Computed values

## Ti6IrBi [Pm-3, #200]
PBEsol results
bulk modulus K: 146 GPa

## NbMoN [P4/nmm, #129]
HSE06 results
bulk modulus K: 323 GPa

## Ca2BiCl [R-3m, #166]
optB88-vdW results
bulk modulus K: 28 GPa

## HfRuN2 [Pmma, #51]
PET-OMAD-S (machine-learned potential) results
bulk modulus K: 278 GPa

## cotunnite (PbCl2) [Pnma]
PET-OMAD-S (machine-learned potential) results
bulk modulus K: 25 GPa
lab value: bulk modulus = 34 GPa (powder, high-pressure XRD equation of state)

## Li2BeSnS4 [I-4, #82]
MACE-MPA-0 (machine-learned potential) results
bulk modulus K: 43 GPa

## Zr3Ir2NiZnAl2 [Amm2, #38]
PBEsol results
bulk modulus K: 166 GPa

## Nb10MnRe [I4/mmm, #139]
PBEsol results
bulk modulus K: 203 GPa

## W3Ta4Mo5 [Imm2, #44]
PBEsol results
bulk modulus K: 268 GPa

## AuSiAs [R3m]
PBEsol results
bulk modulus K: 72 GPa

## KSiH3 [P21/m, #11]
PET-OMAD-S (machine-learned potential) results
bulk modulus K: 13 GPa

## AuAlS2 [Ibam, #72]
rev-vdW-DF2 results
bulk modulus K: 30 GPa

## NbGe2 [I4/mmm, #139]
HSE06 results
bulk modulus K: 159 GPa

## RbK2P [Fm-3m, #225]
PBEsol+D3(BJ)-ATM results
bulk modulus K: 20 GPa

## ZnInGaTe2Se2 [C2, #5]
N12 results
bulk modulus K: 32 GPa

## BaSrLa2Zn4Si4 [C2/m, #12]
PET-OMat-S (machine-learned potential) results
bulk modulus K: 58 GPa

## MgZn5O6 [P31m, #157]
PET-OMAD-S (machine-learned potential) results
bulk modulus K: 138 GPa

## MgPbSn4S6 [P2/m]
r2SCAN results
bulk modulus K: 52 GPa

## Pt
PET-OMAD-S (machine-learned potential) results
bulk modulus K: 264 GPa
lab value: bulk modulus = 278.3 GPa (300 K)

## CsInS2 [R-3m, #166]
PBEsol results
bulk modulus K: 47 GPa

## Ta4GeSi [I422]
PET-OMat-S (machine-learned potential) results
bulk modulus K: 208 GPa

## YPdSn [P-62m, #189]
r2SCAN results
bulk modulus K: 103 GPa

## Ba3WO6 [R-3, #148]
PBEsol results
bulk modulus K: 89 GPa

## Ba2CuAu [R3m, #160]
PBEsol results
bulk modulus K: 19 GPa